Simulation summary

| Formula | Space group | Case | Functional | Remark | Result | lab value |
|---|---|---|---|---|---|---|
| VWRu2O8 | #65 | - | DFT (PBEsol) | - | min. optical phonon freq. at Γ (imag. as negative) 127.9 cm-1 | - |
| PbF4 | #139 | at a pressure of 2 GPa | optB88-vdW | - | effective mass of electrons 0.54 m₀ | - |
| TaHfS3Se | #156 | - | PBE+D3(BJ) | - | B_0 44 GPa | - |
| hcp Rh | #194 | +1.6% uniaxial strain parallel to [11-20] | MEAM (force field) | - | min. optical phonon freq. at Γ (imag. as negative) 171.6 cm-1 | - |
| WSSe | - | sheet, +1.5% uniaxial strain along a shortest lattice vector, other dimensions held | PET-OMat-S (machine-learned potential) | - | E_strained − E_unstrained 2.584 meV/atom; 2D uniaxial stress σ (positive in tension) 1.768 N/m | - |
| TaCsS3 | #186 | -2% (0001) biaxial strain | r2SCAN meta-GGA | - | lattice constant a 7.268 angstrom; lattice constant c 6.053 angstrom; mass density 4.918 g cm⁻³; average nearest-neighbour interatomic distance 2.577 angstrom; minimum distance from Cs to its nearest neighbors 3.637 angstrom; d_max from Cs to its first coordination shell 3.766 angstrom | - |
| ordered W0.5Mo0.5S1.5Se0.5 | #8 | - | PBE+D3(BJ) | without LO-TO splitting | ω_max(Γ) 438 cm-1 | - |
| PtNi | #156 | FM spin arrangement | revPBE | - | cell volume per atom 13.9 Å3/atom | - |
| ordered Mg0.5Hg0.5Se0.5Te0.5 | #156 | - | r2SCAN meta-GGA | - | computed direct gap E_g,dir 0.722 eV | - |
| SrPbZrTiO6 | I-4 | - | DFT-LDA | - | cell volume per atom 12.6 Å3/atom | - |
| hcp Cd | - | at a pressure of 2 GPa | WC | - | computed E_gap 0.00 eV | Cd (P63/mmc) at ambient pressure: band gap = 0 eV (a metal, no gap) |
| 3R-MoSSe | R3m | - | SevenNet-l3i5+D3(BJ) (machine-learned potential) | - | min. optical phonon freq. at Γ (imag. as negative) 172.3 cm-1 | - |
| BiLiO3 | #148 | - | optB86b-vdW | - | m_h* (harmonic average over directions) 2.915 m₀ | - |
| GeSi2N4 | #6 | +0.5% (100) biaxial strain | DFT (PBEsol) | - | lattice constant a 7.752 angstrom; b 2.992 angstrom; lattice constant c 7.833 angstrom; mass density 3.895 g cm⁻³; average nearest-neighbour interatomic distance 1.757 angstrom; minimum distance from Si to its nearest neighbors 1.727 angstrom | - |
| MoVS4 | #187 | - | DFT (PBE) | doubtful: it includes the strain energy of another functional's geometry | ΔE_f -0.94 eV per atom | - |
| ordered ZnGa1.5Al0.5O4 | #166 | +0.75% (0001) biaxial strain | MACE-MPA-0 (machine-learned potential) | - | E_strained − E_unstrained 1.278 meV/atom; direction-averaged in-plane stress σ_ip (positive for tension) 2.560 GPa | - |
| WCoP | #62 | -1.5% (001) biaxial strain | DFT (PBE) | - | computed E_gap 0.00 eV | - |
| Nb2TaP3 | #71 | - | r2SCAN meta-GGA | - | density of electronic states g(E) within roughly 0.2 eV on either side of the Fermi level 0.619 states/eV per atom | - |
| MoCrO6 | #99 | - | DFT (PBE) | without LO-TO splitting | ω_max(Γ) 1031 cm-1 | - |
| AlGa2P3 | #156 | - | PBE0@PBE | - | computed E_gap 2.82 eV | - |
| cubic perovskite LaAlO3 | - | +2% uniaxial strain parallel to [110] | DFT (PBEsol) | - | effective mass of electrons 0.51 m₀ | - |
| ordered CuIn0.75Al0.25O2 | #10 | +1% uniaxial strain parallel to [001] | r2SCAN meta-GGA | - | effective mass of electrons 0.50 m₀ | - |
| HfSrO3 | #38 | at a pressure of 10 GPa | PET-OMAD-S (machine-learned potential) | - | enthalpy with the R3m phase taken as zero -0.34 meV/atom | - |
| α-cristobalite SiO2 | #92 | - | DFT (PBEsol) | without LO-TO splitting | ω_max(Γ) 1185 cm-1 | highest zone-centre phonon = 1196 cm⁻¹ (powder, infrared spectroscopy) |